Computed values

According to r²SCAN, CsPb2F5 (I4/mmm) (-0.8% [100] uniaxial strain) has a total (electronic + ionic) dielectric constant of 18.5.
At the r²SCAN level, Ge2Sn4SiC (Amm2) (-0.8% [100] uniaxial strain) (remark: without LO-TO splitting) shows a highest Γ-point phonon frequency of 488 cm^-1.
According to HSE06, Zn2Y (Fd-3m) (remark: doubtful: it includes the strain energy of another functional's geometry) has an E_form of -0.36 eV atom⁻¹. In the lab, Zn2Y (Imma) shows a formation enthalpy of -143.8 kJ/mol (powder, 298 K, zinc vapour pressure by dew point).
At the DD-r2SCANH+SOC level, ordered In0.25Al0.75P0.25Sb0.75 (R3m) (-2% [11-20] uniaxial strain) shows a theoretical band gap Eg of 0.91 eV.